Relaxed structures from a DFT study of Ce on B's site in BAs (F-43m)

They can include metastable forms and reference structures, such as a clean host or a free molecule. Learned potentials proposed many of the starting structures, and made any amorphous part.

A periodic cell (As27B26Ce, charge +1), relaxed in r2SCAN with forces of up to 0.40 eV/Å left:
54
Lattice="-7.1767 0 7.1767 0 7.1767 7.1767 -7.1767 7.1767 0" pbc="T T T"
Ce -7.229 7.243 0.874
As -3.585 3.589 3.531
As -5.99 5.992 3.569
As -8.362 8.367 3.584
B -2.4 2.405 4.744
B -4.775 4.777 4.735
B -7.173 7.176 4.782
As -6.003 3.595 5.907
As -3.595 6.004 5.907
As -10.759 8.354 5.914
As -8.348 10.764 5.916
As -8.378 5.975 5.956
As -5.972 8.38 5.956
B -4.757 2.428 7.014
B -2.425 4.758 7.014
B -7.162 4.787 7.14
B -9.568 7.188 7.143
B -4.781 7.167 7.141
B -7.184 9.57 7.144
As -8.361 3.589 8.316
As -10.762 5.983 8.318
As -5.977 5.982 8.337
As -8.371 8.374 8.337
As -3.582 8.366 8.316
As -10.766 10.769 8.286
As -5.979 10.765 8.317
As -12.636 8.89 8.742
As -8.886 12.639 8.741
B -9.563 4.785 9.532
B -4.793 4.796 9.541
B -7.174 7.178 9.529
B -9.559 9.561 9.535
B -4.78 9.567 9.532
B -7.175 2.472 9.608
B -11.894 7.165 9.594
B -2.463 7.181 9.608
B -7.165 11.893 9.593
As -8.366 5.981 10.717
As -5.977 8.371 10.717
As -10.711 8.371 10.778
As -8.368 10.712 10.777
As -13.155 10.83 10.793
As -10.823 13.158 10.792
B -7.174 4.812 11.938
B -9.555 7.173 11.914
B -4.804 7.178 11.934
B -11.95 9.576 11.95
B -7.172 9.556 11.916
B -9.572 11.952 11.949
As -8.378 8.375 13.033
As -10.761 10.764 13.142
As -13.162 13.173 13.087
B -9.55 9.555 14.292
B -11.966 11.971 14.298

A periodic cell (As27B26Ce, charge +1, atomic moments summing to 1.5 μB), relaxed in r2SCAN with forces of up to 0.45 eV/Å left:
54
Lattice="-7.1767 0 7.1767 0 7.1767 7.1767 -7.1767 7.1767 0" pbc="T T T"
Ce -7.203 7.216 0.91
As -3.586 3.591 3.518
As -5.989 5.994 3.556
As -8.365 8.371 3.574
B -2.397 2.404 4.726
B -4.779 4.783 4.717
B -7.176 7.176 4.773
As -5.994 3.607 5.899
As -3.606 6 5.896
As -10.746 8.359 5.901
As -8.354 10.754 5.904
As -8.374 5.977 5.956
As -5.976 8.377 5.955
B -4.743 2.435 6.979
B -2.43 4.752 6.978
B -7.159 4.787 7.141
B -9.566 7.191 7.141
B -4.783 7.164 7.141
B -7.188 9.569 7.142
As -8.359 3.591 8.317
As -10.761 5.988 8.317
As -5.979 5.982 8.341
As -8.37 8.373 8.341
As -3.585 8.363 8.32
As -5.985 10.765 8.316
As -10.764 10.767 8.366
As -12.608 8.924 8.702
As -8.926 12.6 8.714
B -9.561 4.79 9.525
B -7.174 7.178 9.534
B -4.785 9.566 9.525
B -7.169 2.468 9.598
B -4.807 4.808 9.571
B -11.894 7.182 9.582
B -2.461 7.175 9.601
B -9.544 9.547 9.567
B -7.176 11.893 9.587
As -8.369 5.981 10.72
As -5.977 8.373 10.72
As -10.714 8.365 10.79
As -8.36 10.713 10.793
As -13.168 10.824 10.801
As -10.82 13.167 10.801
B -7.178 4.815 11.942
B -9.55 7.173 11.923
B -4.807 7.183 11.938
B -7.167 9.55 11.929
B -11.953 9.577 11.953
B -9.573 11.953 11.954
As -8.375 8.372 13.054
As -10.762 10.764 13.147
As -13.16 13.173 13.09
B -9.552 9.555 14.295
B -11.967 11.973 14.297

A periodic cell (As27B26Ce, charge -1, atomic moments summing to 1.5 μB), relaxed in r2SCAN with forces of up to 0.36 eV/Å left:
54
Lattice="-7.1767 0 7.1767 0 7.1767 7.1767 -7.1767 7.1767 0" pbc="T T T"
Ce -7.323 7.252 0.911
B -0.017 2.437 2.446
B -7.129 4.737 2.431
B -2.463 0.018 2.45
As -3.584 3.594 3.535
As -5.981 5.981 3.562
As -8.384 8.381 3.61
B -2.404 2.405 4.75
B -4.772 4.795 4.736
B -7.168 7.175 4.78
As -5.991 3.589 5.893
As -3.572 6.01 5.898
As -10.768 8.354 5.901
As -8.353 10.78 5.907
As -8.371 5.968 5.954
As -5.971 8.38 5.955
B -4.754 2.418 6.991
B -2.397 4.791 6.999
B -7.153 4.774 7.141
B -9.57 7.186 7.136
B -4.772 7.165 7.139
B -7.185 9.58 7.143
As -8.355 3.577 8.324
As -10.765 5.982 8.318
As -5.973 5.974 8.333
As -8.372 8.379 8.334
As -3.572 8.363 8.326
As -10.763 10.77 8.269
As -5.98 10.771 8.328
As -12.581 8.938 8.759
As -8.955 12.559 8.804
B -9.56 4.786 9.525
B -4.79 4.781 9.532
B -7.17 7.178 9.523
B -9.563 9.568 9.528
B -4.78 9.565 9.523
B -11.9 7.163 9.578
As -8.363 5.98 10.72
As -5.975 8.37 10.72
As -10.716 8.367 10.754
As -8.348 10.721 10.761
As -13.167 10.813 10.776
As -10.826 13.157 10.786
B -7.156 4.808 11.94
B -9.556 7.196 11.905
B -4.811 7.159 11.943
B -11.947 9.572 11.944
B -7.174 9.566 11.913
B -9.572 11.947 11.947
As -8.376 8.386 13.029
As -10.761 10.762 13.14
As -13.176 13.178 13.121
B -9.552 9.556 14.285
B -11.963 11.964 14.293

A periodic cell (As27B26Ce, charge -3, atomic moments summing to 1.4 μB), relaxed in r2SCAN with forces of up to 0.54 eV/Å left:
54
Lattice="-7.1767 0 7.1767 0 7.1767 7.1767 -7.1767 7.1767 0" pbc="T T T"
B -4.624 4.629 0.007
Ce -6.389 6.4 0.198
B -2.465 0.073 2.448
B -0.072 2.471 2.452
As -6.029 6.03 3.549
As -3.617 3.618 3.563
As -8.422 8.423 3.59
B -4.825 4.827 4.742
B -4.742 0.094 4.791
B -2.438 2.435 4.815
B -0.093 4.748 4.798
B -9.553 4.792 4.776
B -7.212 7.213 4.765
B -4.794 9.56 4.778
As -6.007 3.622 5.953
As -8.388 6.012 5.963
As -3.622 6.008 5.95
As -10.796 8.413 6.003
As -6.015 8.391 5.96
As -8.415 10.799 6.001
B -4.778 2.49 7.189
B -7.199 4.814 7.178
B -2.495 4.778 7.186
B -9.567 7.219 7.183
B -4.813 7.202 7.175
B -7.221 9.57 7.184
As -10.735 6.012 8.319
As -6.013 10.735 8.318
As -8.401 3.601 8.356
As -5.999 5.999 8.37
As -8.38 8.382 8.367
As -3.598 8.404 8.354
As -10.799 10.798 8.368
As -13.091 8.686 8.511
As -8.677 13.089 8.501
B -9.592 4.816 9.561
B -4.812 4.812 9.577
B -11.957 7.24 9.569
B -7.189 7.188 9.588
B -9.582 9.585 9.555
B -4.814 9.594 9.56
B -7.239 11.961 9.563
As -8.384 5.979 10.766
As -10.757 8.37 10.761
As -5.98 8.385 10.762
As -13.224 10.77 10.765
As -8.362 10.758 10.757
As -10.761 13.221 10.762
B -9.563 7.199 11.964
B -7.197 9.562 11.965
As -12.583 12.586 12.505
As -10.66 10.666 13.141
As -8.267 8.265 13.17
B -9.485 9.49 14.326

A periodic cell (As27B26Ce, charge -3, atomic moments summing to 2.3 μB), relaxed in r2SCAN with forces of up to 0.34 eV/Å left:
54
Lattice="-7.1767 0 7.1767 0 7.1767 7.1767 -7.1767 7.1767 0" pbc="T T T"
B -4.655 4.656 0.008
Ce -6.43 6.429 0.311
B -2.459 0.069 2.439
B -4.802 2.408 2.396
B -0.066 2.464 2.44
As -3.616 3.616 3.568
As -6.021 6.031 3.554
As -8.408 8.408 3.583
B -4.825 4.827 4.748
B -4.756 0.097 4.756
B -2.429 2.425 4.798
B -9.559 4.79 4.783
B -0.092 4.765 4.764
B -7.202 7.205 4.776
B -4.792 9.564 4.783
As -6.009 3.616 5.937
As -3.624 6.012 5.935
As -8.377 6 5.957
As -10.791 8.412 5.988
As -6.001 8.38 5.957
As -8.414 10.799 5.99
B -4.775 2.488 7.172
B -7.187 4.809 7.173
B -2.502 4.778 7.165
B -9.562 7.204 7.17
B -4.81 7.191 7.176
B -7.205 9.572 7.171
As -8.398 3.599 8.349
As -10.72 5.998 8.338
As -3.596 8.399 8.349
As -5.994 10.723 8.339
As -5.997 5.997 8.358
As -8.383 8.386 8.366
As -10.799 10.796 8.351
As -13.051 8.701 8.525
As -8.703 13.047 8.514
B -9.583 4.805 9.569
B -4.814 4.811 9.562
B -11.934 7.235 9.587
B -7.187 7.187 9.575
B -9.583 9.592 9.558
B -7.237 11.942 9.583
As -8.394 5.992 10.755
As -10.742 8.379 10.77
As -5.991 8.397 10.753
As -8.373 10.747 10.768
As -13.219 10.771 10.764
As -10.764 13.217 10.762
B -9.556 7.207 11.98
B -7.206 9.556 11.98
As -12.644 12.646 12.503
As -10.679 10.683 13.138
As -8.274 8.272 13.184
B -9.499 9.504 14.325

A periodic cell (As27B26Ce, charge -2, atomic moments summing to 0.9 μB), relaxed in r2SCAN with forces of up to 0.38 eV/Å left:
54
Lattice="-7.1767 0 7.1767 0 7.1767 7.1767 -7.1767 7.1767 0" pbc="T T T"
Ce -6.41 6.433 0.188
B -2.462 0.08 2.449
B -0.08 2.468 2.448
As -6.028 6.029 3.549
As -3.617 3.618 3.563
As -8.418 8.422 3.595
B -4.725 0.094 4.787
B -2.436 2.436 4.822
B -0.099 4.735 4.793
B -9.549 4.788 4.768
B -4.822 4.822 4.756
B -7.209 7.212 4.775
B -4.79 9.554 4.769
As -6.009 3.615 5.958
As -8.388 6.008 5.965
As -3.616 6.008 5.958
As -10.793 8.411 6.005
As -6.007 8.391 5.965
As -8.411 10.793 6.003
B -4.78 2.483 7.188
B -11.8 4.64 7.162
B -7.198 4.812 7.175
B -2.483 4.776 7.186
B -9.568 7.217 7.183
B -4.811 7.198 7.175
B -7.218 9.569 7.183
As -10.753 6.014 8.32
As -6.016 10.76 8.313
As -8.403 3.606 8.353
As -5.999 5.999 8.371
As -8.376 8.378 8.369
As -3.603 8.404 8.351
As -10.799 10.797 8.366
As -13.086 8.682 8.526
As -8.676 13.081 8.523
B -4.815 9.601 9.55
B -9.596 4.816 9.556
B -4.811 4.81 9.583
B -11.96 7.239 9.571
B -7.186 7.185 9.599
B -9.582 9.582 9.561
B -7.24 11.96 9.57
As -8.389 5.978 10.77
As -10.755 8.362 10.757
As -5.976 8.39 10.768
As -13.226 10.762 10.763
As -8.358 10.754 10.754
As -10.754 13.221 10.757
B -9.564 7.204 11.966
B -7.203 9.56 11.966
As -12.579 12.584 12.483
As -10.664 10.668 13.127
As -8.28 8.274 13.167
B -9.493 9.497 14.327

A periodic cell (As27B26Ce, charge -2, atomic moments summing to 1.9 μB), relaxed in r2SCAN with forces of up to 0.41 eV/Å left:
54
Lattice="-7.1767 0 7.1767 0 7.1767 7.1767 -7.1767 7.1767 0" pbc="T T T"
B -4.661 4.661 -0.001
Ce -6.437 6.434 0.321
B -2.458 0.065 2.441
B -0.062 2.465 2.443
As -3.61 3.613 3.568
As -6.022 6.024 3.566
As -8.405 8.406 3.58
B -4.819 4.821 4.745
B -4.753 0.091 4.758
B -2.425 2.424 4.795
B -9.56 4.796 4.777
B -0.089 4.76 4.763
B -7.204 7.207 4.77
B -4.796 9.565 4.778
As -6.004 3.617 5.948
As -3.62 6.004 5.945
As -8.382 6.002 5.962
As -10.788 8.409 5.989
As -6.002 8.386 5.961
As -8.412 10.795 5.991
B -4.769 2.49 7.172
B -7.191 4.807 7.172
B -2.499 4.771 7.167
B -9.564 7.208 7.171
B -4.806 7.195 7.171
B -7.209 9.571 7.172
As -10.726 6.006 8.33
As -6.002 10.727 8.332
As -8.392 3.598 8.355
As -5.994 5.995 8.366
As -8.384 8.387 8.364
As -3.595 8.396 8.353
As -10.797 10.795 8.355
As -13.048 8.711 8.521
As -8.707 13.047 8.51
B -9.583 4.808 9.561
B -4.81 4.809 9.57
B -11.944 7.239 9.573
B -7.187 7.189 9.573
B -9.586 9.588 9.553
B -4.805 9.585 9.561
B -7.239 11.95 9.571
As -8.392 5.989 10.76
As -10.752 8.374 10.77
As -5.987 8.394 10.758
As -13.219 10.772 10.765
As -8.371 10.754 10.768
As -10.765 13.218 10.762
B -9.559 7.205 11.972
B -7.203 9.558 11.972
As -12.641 12.642 12.519
As -10.685 10.689 13.146
As -8.272 8.269 13.187
B -9.499 9.504 14.322

A periodic cell (As27B26Ce, atomic moments summing to 0.9 μB), relaxed in r2SCAN with forces of up to 0.29 eV/Å left:
54
Lattice="-7.1767 0 7.1767 0 7.1767 7.1767 -7.1767 7.1767 0" pbc="T T T"
Ce -7.21 7.216 0.896
B -2.454 0.018 2.436
As -3.585 3.592 3.529
As -5.979 5.983 3.572
As -8.375 8.38 3.586
B -2.401 2.409 4.746
B -4.773 4.778 4.739
B -7.176 7.177 4.777
As -6 3.588 5.902
As -3.585 6.003 5.902
As -10.766 8.356 5.904
As -8.349 10.773 5.907
As -8.377 5.975 5.958
As -5.972 8.38 5.957
B -4.765 2.416 6.997
B -2.407 4.771 6.998
B -7.161 4.78 7.14
B -9.573 7.19 7.14
B -4.776 7.165 7.141
B -7.186 9.576 7.141
As -8.363 3.585 8.32
As -10.767 5.985 8.321
As -5.977 5.98 8.336
As -8.372 8.374 8.335
As -3.578 8.367 8.322
As -10.765 10.767 8.278
As -5.981 10.772 8.32
As -12.586 8.945 8.783
As -8.949 12.578 8.795
B -9.561 4.79 9.528
B -4.791 4.791 9.536
B -7.173 7.179 9.527
B -9.56 9.562 9.532
B -4.784 9.568 9.527
B -7.189 2.46 9.61
B -11.901 7.16 9.595
B -7.155 11.9 9.599
As -8.366 5.984 10.72
As -5.979 8.372 10.72
As -10.712 8.368 10.769
As -8.364 10.71 10.77
As -13.162 10.825 10.779
As -10.823 13.161 10.781
B -7.165 4.807 11.933
B -9.556 7.187 11.917
B -4.801 7.169 11.93
B -11.954 9.575 11.945
B -7.181 9.558 11.92
B -9.57 11.954 11.946
As -8.377 8.376 13.047
As -10.763 10.765 13.135
As -13.158 13.169 13.081
B -9.557 9.561 14.288
B -11.963 11.969 14.291

A periodic cell (As27B26Ce, charge +2, atomic moments summing to 0.9 μB), relaxed in r2SCAN with forces of up to 0.39 eV/Å left:
54
Lattice="-7.1767 0 7.1767 0 7.1767 7.1767 -7.1767 7.1767 0" pbc="T T T"
Ce -7.227 7.238 0.9
As -3.584 3.591 3.528
As -6.004 6.009 3.549
As -8.351 8.357 3.572
B -2.39 2.398 4.723
B -4.787 4.789 4.711
B -7.173 7.178 4.782
As -5.995 3.622 5.91
As -3.623 6 5.905
As -10.73 8.359 5.915
As -8.353 10.74 5.918
As -8.371 5.98 5.963
As -5.975 8.376 5.963
B -4.73 2.449 6.988
B -2.45 4.736 6.987
B -7.16 4.795 7.151
B -9.558 7.188 7.154
B -4.787 7.168 7.152
B -7.183 9.562 7.154
As -8.357 3.596 8.325
As -10.754 5.985 8.325
As -3.588 8.364 8.326
As -5.98 10.758 8.324
As -5.981 5.988 8.353
As -8.364 8.368 8.352
As -10.764 10.768 8.399
As -12.634 8.893 8.657
As -8.887 12.638 8.653
B -9.559 4.787 9.539
B -4.782 9.566 9.54
B -7.146 2.481 9.597
B -4.814 4.821 9.589
B -11.889 7.195 9.574
B -7.173 7.178 9.551
B -2.469 7.154 9.596
B -9.534 9.539 9.582
B -7.192 11.89 9.573
As -8.37 5.979 10.731
As -5.973 8.375 10.73
As -10.716 8.371 10.806
As -8.364 10.719 10.808
As -13.159 10.829 10.826
As -10.82 13.164 10.823
B -9.553 7.162 11.929
B -7.158 9.552 11.935
B -7.186 4.821 11.959
B -4.809 7.193 11.953
B -11.949 9.579 11.969
B -9.572 11.954 11.968
As -8.383 8.378 13.048
As -13.158 13.174 13.107
As -10.76 10.765 13.163
B -9.548 9.553 14.307
B -11.966 11.973 14.312

A periodic cell (As27B26Ce, atomic moments summing to 0.9 μB), relaxed in r2SCAN with forces of up to 0.55 eV/Å left:
54
Lattice="-7.1767 0 7.1767 0 7.1767 7.1767 -7.1767 7.1767 0" pbc="T T T"
Ce -7.068 7.057 0.903
B -0.047 2.456 2.441
B -2.418 4.794 2.389
B -7.193 4.718 2.487
B -4.737 7.171 2.487
As -3.612 3.591 3.571
As -6 5.979 3.634
As -8.388 8.37 3.59
B -2.42 2.397 4.771
B -4.797 4.775 4.786
B -0.021 4.79 4.768
B -7.203 7.184 4.814
B -2.391 7.192 4.806
B -4.807 9.586 4.804
As -6.025 3.586 5.948
As -3.607 5.999 5.948
As -10.793 8.355 5.937
As -8.378 10.767 5.94
As -8.406 5.979 5.988
As -5.996 8.385 5.989
B -4.785 2.416 7.042
B -2.436 4.759 7.044
B -7.193 4.786 7.176
B -9.601 7.195 7.174
B -4.803 7.171 7.178
B -7.214 9.577 7.176
B -2.414 9.569 7.156
As -10.792 10.765 8.317
As -8.398 3.592 8.356
As -10.798 5.997 8.359
As -6.003 5.983 8.369
As -8.4 8.379 8.372
As -3.611 8.379 8.358
As -6.019 10.777 8.36
As -12.627 8.937 8.815
As -8.973 12.595 8.825
B -4.821 4.793 9.57
B -7.202 7.18 9.563
B -2.476 7.203 9.621
B -9.589 9.565 9.577
B -4.817 9.573 9.566
As -8.397 5.988 10.759
As -10.728 8.372 10.827
As -6.011 8.376 10.758
As -8.392 10.705 10.824
As -13.2 10.813 10.796
As -10.838 13.173 10.796
B -4.816 7.172 11.942
B -7.213 9.545 11.983
B -9.605 11.961 11.981
As -13.16 13.138 13.043
As -8.382 8.357 13.151
As -10.79 10.77 13.174
B -11.997 11.975 14.322

A periodic cell (As27B26Ce, atomic moments summing to 0.9 μB), relaxed in r2SCAN with forces of up to 0.47 eV/Å left:
54
Lattice="-7.1767 0 7.1767 0 7.1767 7.1767 -7.1767 7.1767 0" pbc="T T T"
Ce -0.542 0.284 0.701
B -7.147 4.766 2.392
As -3.6 3.608 3.515
As -5.991 6.021 3.521
As -8.386 8.389 3.582
B -2.417 2.429 4.74
B -4.799 4.808 4.717
B -7.185 7.186 4.753
As -6.002 3.61 5.893
As -8.394 5.993 5.934
As -3.607 6.028 5.89
As -10.786 8.385 5.911
As -5.999 8.4 5.93
As -8.38 10.804 5.918
B -4.754 2.475 7.042
B -2.446 4.815 7.04
B -7.18 4.798 7.112
B -9.586 7.201 7.125
B -4.811 7.183 7.116
B -7.202 9.597 7.129
As -8.368 3.588 8.286
As -10.776 5.99 8.302
As -6.001 5.992 8.314
As -8.394 8.395 8.315
As -3.613 8.372 8.301
As -10.796 10.789 8.266
As -5.996 10.795 8.305
As -12.777 8.696 8.57
As -8.953 12.584 8.855
B -9.573 4.787 9.497
B -4.824 4.798 9.526
B -7.195 7.196 9.506
B -9.587 9.586 9.51
B -4.798 9.587 9.513
B -7.159 2.463 9.577
B -11.902 7.175 9.562
B -2.529 7.188 9.654
As -8.386 5.989 10.69
As -10.763 8.378 10.709
As -5.992 8.384 10.7
As -8.369 10.761 10.738
As -13.188 10.829 10.759
As -10.886 13.167 10.815
B -9.619 7.193 11.833
B -7.189 4.836 11.936
B -11.977 9.583 11.91
B -7.171 9.615 11.858
B -9.594 11.967 11.941
B -4.862 7.193 11.97
As -8.498 8.5 12.823
As -10.809 10.793 13.112
As -13.247 13.231 13.157
B -9.596 9.591 14.236
B -11.999 12 14.283

A periodic cell (As27B26Ce, charge -1, atomic moments summing to 1.4 μB), relaxed in r2SCAN with forces of up to 0.47 eV/Å left:
54
Lattice="-7.1767 0 7.1767 0 7.1767 7.1767 -7.1767 7.1767 0" pbc="T T T"
Ce -6.485 6.455 0.282
B -2.487 0.074 2.432
B -0.094 2.475 2.436
As -6.05 6.03 3.543
As -3.64 3.618 3.555
As -8.43 8.412 3.567
B -4.843 4.824 4.743
B -4.772 0.091 4.759
B -2.448 2.429 4.789
B -0.113 4.759 4.757
B -7.231 7.214 4.763
B -4.823 9.567 4.768
As -6.028 3.623 5.947
As -3.644 6.009 5.947
As -8.409 6.01 5.958
As -10.813 8.418 5.986
As -6.027 8.39 5.958
As -8.438 10.798 5.985
B -4.79 2.496 7.16
B -7.218 4.812 7.165
B -2.512 4.772 7.16
B -9.591 7.219 7.163
B -4.831 7.199 7.166
B -7.238 9.575 7.16
As -8.422 3.607 8.345
As -10.762 6.015 8.326
As -3.624 8.404 8.341
As -6.036 10.742 8.326
As -6.023 6.004 8.358
As -8.404 8.389 8.36
As -10.818 10.8 8.35
As -13.06 8.725 8.531
As -8.726 13.045 8.524
B -4.832 9.591 9.549
B -9.613 4.814 9.552
B -4.832 4.819 9.568
B -11.963 7.249 9.571
B -7.212 7.192 9.574
B -9.607 9.591 9.554
B -7.272 11.94 9.575
As -8.42 5.992 10.755
As -10.769 8.381 10.768
As -6.012 8.398 10.757
As -8.397 10.747 10.773
As -13.239 10.778 10.754
As -10.788 13.223 10.756
B -9.584 11.978 11.946
B -9.586 7.204 11.969
B -7.222 9.56 11.971
As -12.671 12.651 12.522
As -10.71 10.691 13.127
As -8.309 8.282 13.176
B -9.529 9.514 14.32
B -11.865 11.849 14.33

A periodic cell (As64B63Ce, charge +1, atomic moments summing to 1.6 μB), relaxed in r2SCAN with forces of up to 0.17 eV/Å left:
128
Lattice="-9.5689 0 9.5689 0 9.5689 9.5689 -9.5689 9.5689 0" pbc="T T T"
B -4.761 4.76 0.013
Ce -9.163 8.881 0.542
B -4.797 2.409 2.406
B -7.179 4.795 2.407
B -2.407 4.808 2.401
B -4.806 7.194 2.394
B -2.474 0.081 2.491
As -3.598 3.609 3.596
As -5.991 6 3.593
As -8.405 8.403 3.617
As -10.761 10.802 3.615
B -4.79 0.04 4.797
B -7.178 2.411 4.785
B -2.403 2.418 4.802
B -9.568 4.745 4.841
B -4.793 4.802 4.792
B -0.019 4.794 4.792
B -11.972 7.173 4.829
B -7.187 7.186 4.787
B -2.403 7.188 4.785
B -9.589 9.591 4.813
B -4.778 9.579 4.808
B -7.184 11.973 4.803
As -5.988 3.61 5.985
As -8.385 5.994 5.991
As -3.597 6 5.986
As -10.775 8.385 6.005
As -5.99 8.389 5.988
As -13.157 10.786 5.993
As -8.379 10.781 6
As -10.771 13.174 5.994
B -7.079 0.075 7.082
B -9.57 2.375 7.221
B -4.777 2.419 7.176
B -11.953 4.776 7.204
B -7.182 4.808 7.179
B -2.401 4.801 7.181
B -14.342 7.177 7.189
B -9.574 7.188 7.193
B -4.798 7.186 7.184
B -11.969 9.583 7.19
B -7.183 9.578 7.19
B -2.38 9.585 7.205
B -9.58 11.97 7.188
B -4.775 11.959 7.197
B -7.179 14.342 7.178
As -8.375 3.619 8.375
As -10.768 5.992 8.389
As -5.991 5.996 8.381
As -13.158 8.385 8.381
As -8.377 8.385 8.386
As -3.604 8.39 8.377
As -15.533 10.8 8.377
As -10.771 10.776 8.384
As -5.982 10.772 8.387
As -13.156 13.173 8.378
As -8.377 13.156 8.38
As -10.762 15.557 8.383
B -2.478 7.119 9.547
B -11.939 2.384 9.58
B -7.102 2.506 9.555
B -9.57 4.802 9.585
B -4.794 4.787 9.559
B -11.967 7.189 9.58
B -7.182 7.188 9.581
B -14.348 9.594 9.565
B -9.575 9.577 9.58
B -4.79 9.575 9.588
B -11.968 11.97 9.576
B -7.183 11.965 9.581
B -9.586 14.341 9.57
As -15.555 8.41 10.748
As -10.778 3.619 10.779
As -13.17 5.998 10.771
As -8.376 5.996 10.778
As -10.77 8.384 10.776
As -5.99 8.384 10.778
As -13.158 10.779 10.776
As -8.378 10.773 10.776
As -3.603 10.792 10.774
As -15.511 13.21 10.775
As -10.776 13.154 10.779
As -5.987 13.166 10.772
As -13.219 15.497 10.774
As -8.396 15.527 10.761
As -17.769 11.131 10.934
As -11.305 17.557 11.217
B -9.582 2.505 12.038
B -7.178 4.803 11.974
B -9.574 7.188 11.971
B -4.805 7.181 11.976
B -16.733 9.642 11.992
B -11.966 9.578 11.97
B -7.184 9.578 11.972
B -14.354 11.97 11.973
B -9.575 11.964 11.973
B -11.978 14.332 11.983
B -9.626 16.655 12.078
As -10.774 5.996 13.163
As -13.17 8.39 13.162
As -8.377 8.382 13.165
As -15.534 10.781 13.195
As -10.77 10.772 13.171
As -5.99 10.781 13.163
As -13.162 13.146 13.186
As -17.946 13.214 13.211
As -8.382 13.165 13.168
As -15.555 15.554 13.173
As -13.213 17.951 13.23
As -10.79 15.472 13.255
B -7.181 7.182 14.355
B -9.568 9.576 14.36
B -11.958 11.956 14.384
B -14.355 14.356 14.371
As -10.779 8.39 15.546
As -8.378 10.791 15.545
As -17.95 15.508 15.513
As -15.495 17.949 15.508
As -13.15 10.759 15.576
As -10.758 13.132 15.597
As -15.543 13.151 15.566
As -13.155 15.539 15.58
B -9.591 7.127 16.667
As -17.609 17.686 17.497
As -15.502 15.495 17.94
As -10.722 10.727 18.006
As -13.136 13.141 17.965
B -16.686 16.695 19.093

A periodic cell (As64B63Ce, charge +1, atomic moments summing to 1.6 μB), relaxed in r2SCAN with forces of up to 0.25 eV/Å left:
128
Lattice="-9.5689 0 9.5689 0 9.5689 9.5689 -9.5689 9.5689 0" pbc="T T T"
B -2.372 2.382 0.009
B -4.761 4.764 0.012
Ce -9.201 8.886 0.558
B -4.796 2.41 2.405
B -7.174 4.794 2.409
B -4.805 7.194 2.394
B -2.486 0.074 2.487
As -3.597 3.609 3.595
As -5.989 5.999 3.595
As -8.397 8.398 3.621
As -10.763 10.796 3.613
B -4.79 0.044 4.8
B -7.177 2.413 4.786
B -2.401 2.419 4.798
B -9.566 4.743 4.848
B -4.79 4.805 4.791
B -0.016 4.796 4.789
B -11.975 7.177 4.826
B -7.183 7.188 4.79
B -9.589 9.589 4.811
B -4.779 9.578 4.807
B -7.183 11.973 4.805
As -5.986 3.612 5.985
As -8.381 5.993 5.993
As -3.596 6.002 5.986
As -10.775 8.382 6.005
As -5.99 8.386 5.989
As -13.157 10.788 5.991
As -8.378 10.777 5.999
As -10.769 13.173 5.993
B -7.075 0.073 7.076
B -9.57 2.372 7.221
B -4.777 2.424 7.176
B -11.955 4.775 7.203
B -7.181 4.809 7.179
B -2.398 4.805 7.18
B -14.343 7.184 7.184
B -9.575 7.188 7.192
B -4.798 7.19 7.182
B -11.969 9.586 7.189
B -7.184 9.577 7.191
B -9.58 11.971 7.188
B -4.777 11.958 7.197
B -7.18 14.344 7.18
As -8.374 3.618 8.374
As -10.768 5.99 8.388
As -5.989 5.996 8.38
As -13.157 8.384 8.382
As -8.378 8.382 8.385
As -3.606 8.389 8.372
As -15.532 10.802 8.375
As -10.77 10.774 8.385
As -5.984 10.769 8.388
As -13.154 13.175 8.379
As -8.376 13.155 8.381
As -10.759 15.557 8.381
B -7.095 2.514 9.548
B -2.478 7.127 9.539
B -9.569 4.802 9.583
B -4.795 4.792 9.557
B -11.965 7.19 9.58
B -7.182 7.189 9.58
B -14.352 9.594 9.563
B -9.574 9.578 9.58
B -4.791 9.576 9.587
B -11.968 11.97 9.575
B -7.182 11.966 9.583
B -9.585 14.343 9.573
As -15.558 8.406 10.747
As -10.778 3.617 10.776
As -13.168 5.996 10.769
As -8.377 5.996 10.777
As -10.77 8.383 10.776
As -5.991 8.383 10.778
As -13.16 10.776 10.775
As -8.378 10.772 10.777
As -3.604 10.789 10.775
As -15.507 13.213 10.777
As -10.776 13.153 10.78
As -5.985 13.165 10.773
As -13.216 15.502 10.778
As -8.386 15.518 10.764
As -17.759 11.127 10.929
As -11.334 17.518 11.244
B -9.584 2.503 12.035
B -11.974 4.81 11.969
B -7.18 4.805 11.974
B -9.574 7.19 11.972
B -4.808 7.186 11.979
B -16.732 9.64 11.992
B -11.965 9.579 11.969
B -7.181 9.581 11.973
B -14.352 11.971 11.973
B -9.573 11.966 11.973
B -11.977 14.334 11.983
B -9.614 16.648 12.082
As -10.774 5.996 13.164
As -13.169 8.387 13.159
As -8.377 8.384 13.165
As -15.53 10.778 13.197
As -10.768 10.77 13.17
As -5.988 10.782 13.165
As -13.162 13.146 13.187
As -17.945 13.209 13.21
As -8.38 13.164 13.169
As -15.555 15.554 13.175
As -13.22 17.956 13.235
As -10.787 15.467 13.258
B -11.972 7.192 14.353
B -7.178 7.19 14.355
B -9.567 9.579 14.361
B -11.958 11.956 14.381
B -14.356 14.356 14.371
As -10.778 8.389 15.546
As -8.374 10.79 15.545
As -17.946 15.512 15.514
As -15.496 17.958 15.509
As -13.152 10.76 15.573
As -10.758 13.127 15.598
As -15.543 13.151 15.568
As -13.156 15.538 15.579
B -9.584 7.131 16.666
B -11.953 9.585 16.767
As -17.622 17.704 17.516
As -15.502 15.5 17.938
As -10.733 10.719 17.997
As -13.14 13.139 17.965
B -16.689 16.694 19.085
